According to DFT (r2SCAN), tetragonal CuAgZnSiTe₄ (I4̄) has a V/N of 28 Å³ per atom. According to DFT (r2SCAN), Ba2GaSbO6 (Fm-3m) has a V/N of 13 Å³ per atom. According to DFT-PBEsol, monoclinic TiMn₇Ge₄ (C2/m) has a V/N of 12 Å³ per atom. At the PET-MAD-S 1.6 (machine-learned potential) level, tetragonal CsPb₂F₅ (I4/mmm) shows a V/N of 20 Å³ per atom. According to hybrid DFT (HSE06), tetragonal CsF₂ (I4/mmm) has a V/N of 22 Å³ per atom. According to WC, hexagonal TaN (tantalum(III) nitride) (P6̄2m) has a V/N of 11 Å³ per atom. In experiments on it, the volume is 11.34 Å³/atom (diffraction). According to DFT-PBEsol, TiAu4 (I4/m) (+0.8% biaxial strain in the (110) plane) has a V/N of 17 Å³ per atom. At the DFT (r2SCAN) level, cubic Ru₄NiRh₃P₄ (P4̄3m) shows a V/N of 14 Å³ per atom. At the PET-OMat-S (machine-learned potential) level, tetragonal In₂BC₂ (I4/mmm) shows a V/N of 14 Å³ per atom. According to EAM (force field), tetragonal FePt₂Ni (P4/mmm) has a V/N of 13 Å³ per atom. At the DFT (r2SCAN) level, monoclinic Pb₄Cd₂SeS₃Te₂ (Cm) shows a V/N of 27 Å³ per atom. At the r2SCAN+SOC level, rhombohedral TaW₄ (R3̄m) (-1% (112̄0) biaxial strain) shows a V/N of 16 Å³ per atom. At the hybrid DFT (HSE06) level, cubic KLiSO₄ (potassium lithium sulphate) (F4̄3m) shows a V/N of 16 Å³ per atom. Measurements on KLiSO4 (P63) find a volume of 14.12 Å³/atom (diffraction). According to hybrid DFT (HSE06), PbS2 (Fd-3m) has a V/N of 26 Å³ per atom. At the DFT-PBEsol level, CdZn3Te2Se2 (Pmm2) shows a V/N of 26 Å³ per atom. According to MS0, tetragonal Pd₄GeSi (P4/mmm) has a V/N of 16 Å³ per atom.